Calculations on a neutral Sb vacancy (next to 4 Ga) in InGa4AlSb6 [P2] (24-atom cell, from the pure elements) with r²SCAN (remark: doubtful) yield a defect formation energy of 2.92 eV.

With GGA-PBEsol, we obtain for tetragonal Si4CSn2Ge [P-4m2] a computed E_gap of 0.00 eV.

Calculations on a (11-20)-oriented surface of rhombohedral In2Al2BAs5 [R3m] (8.0 Å film) with MACE-MPA-0 (machine-learned potential) yield a surface energy of 0.26 J/m².

Calculations on Br substituting for Se (next to 2 Ag, 3 Ca and 1 Y) in Ca2YAgSe4 [P2/m] (1 in 16) with HSE (remark: doubtful) yield a net spin magnetization integrated over the cell of 0.000 Bohr magnetons and a largest on-site spin moment of 0.000 Bohr magnetons.

Calculations on Re_In (site 1 of 2) in ε-InSe (6.25% Re) with DD-r2SCANH (remark: doubtful: the moment doesn't fit the electron count, so bands are partly filled on this k-mesh) yield a computed largest gap near EF of 0.612 eV, a computed ε(lowest unoccupied) − ε(highest occupied) of 0.000 eV, a net spin magnetization integrated over the cell of 1.5 Bohr magnetons and a largest on-site spin moment of 1.276 Bohr magnetons. In the lab, undoped InSe (P-6m2) shows a band gap of 1.31 eV (4 K, near-band-edge photoluminescence peak).

With r²SCAN, we obtain for a (100)-cut slab of Pt4NiCu5 (about 13 Å thick (on the ordered crystal's own axes), with Ag for the outermost Cu) a density of states within about 0.2 eV of the Fermi energy of 0.507 states/eV per atom, a spin polarization P close to the Fermi level of -21.86 % and a largest on-site spin moment of 1.023 Bohr magnetons.

Calculations on a (100)-oriented surface of tetragonal Ni4Au3 [I4/mmm] (5.5 Å film) with vdW-DF2 (remark: doubtful: it includes the strain energy of another functional's geometry) yield a surface energy of 0.94 J/m².

With r²SCAN, we obtain for triclinic CsRbAgAuSSe [P1] an average volume per atom of 37.3 Å^3/atom.

Calculations on Ti substituting for Si in Zn2SiO4 [I-42d] (1 in 4) with HSE yield a computed largest gap near EF of 4.780 eV and a computed ε(lowest unoccupied) − ε(highest occupied) of 4.780 eV. When undoped Zn2SiO4 (willemite, R-3) is measured, the band gap is 5.4 eV.

With GGA-PBEsol, we obtain for Ge_Al (4-fold site) in theta-Al2O3 (1 in 24) an energy of substitution of 5.62 eV.

With PBE0@PBE, we obtain for vacancy-ordered double perovskite Cs2TeCl6 a computed lowest direct bandgap of 4.353 eV.

With WC, we obtain for a (110)-oriented surface of tetragonal Pd5Au4Bi [P4/mmm] (9.5 Å film) (remark: doubtful) a work function Φ of 5.02 eV.